AgAlSiSe4 (space group I-4) was studied in HSE12, where its theoretical lowest direct bandgap equals 3.606 eV.
cubic LiHfPdAl intermetallic (space group No. 216) was studied in hybrid DFT (HSE06), where its theoretical lowest direct bandgap equals 1.610 eV.
HfZrO4 (space group P21/m) was studied in hybrid DFT (HSE06), where its theoretical lowest direct bandgap equals 6.139 eV.
rhombohedral Al2PSb (space group No. 160) was studied in B1WC, where its theoretical lowest direct bandgap equals 1.374 eV.
monoclinic Ca2CuN2 (calcium copper nitride) (space group No. 12) was studied in hybrid DFT (HSE06), where its theoretical lowest direct bandgap equals 1.382 eV.
orthorhombic Ca5Se4Te (space group No. 71) (at 1 GPa) was studied in hybrid DFT (HSE06), where its theoretical lowest direct bandgap equals 2.737 eV.
Within DD-r2SCANH, zircon-type lutetium orthovanadate is found to have a theoretical lowest direct bandgap of 5.455 eV. Experiment gives LuVO4 (I41/amd) a band gap of 3.76 eV (optical absorption).
orthorhombic AlB2N3 (space group No. 44) (-1.5% uniaxial strain along [010]) was studied in HSEsol, where its theoretical lowest direct bandgap equals 4.753 eV.
Within HSE06+D3(BJ), rhombohedral bismuth(III) selenide (space group No. 166) (+1.2% uniaxial strain along [11-20]) is found to have a theoretical lowest direct bandgap of 0.547 eV, a total energy per atom referenced to zero strain of 0.836 meV per atom and a σ (uniaxial, tension positive) of 0.809 GPa. In experiments on unstrained Bi2Se3 (tetradymite, R-3m), the band gap is 0.27 eV (298 K).
Within hybrid DFT (HSE06), monoclinic MgBeSe2 (magnesium beryllium selenide) (space group No. 8) is found to have a theoretical lowest direct bandgap of 3.916 eV.
orthorhombic Sn2Si3 (tin silicide) (space group No. 44) was studied in HISS (remark: doubtful), where its theoretical lowest direct bandgap equals 0.381 eV.
Within hybrid DFT (HSE06), trigonal MgSe2TeZn2 (space group No. 156) is found to have a theoretical lowest direct bandgap of 1.425 eV.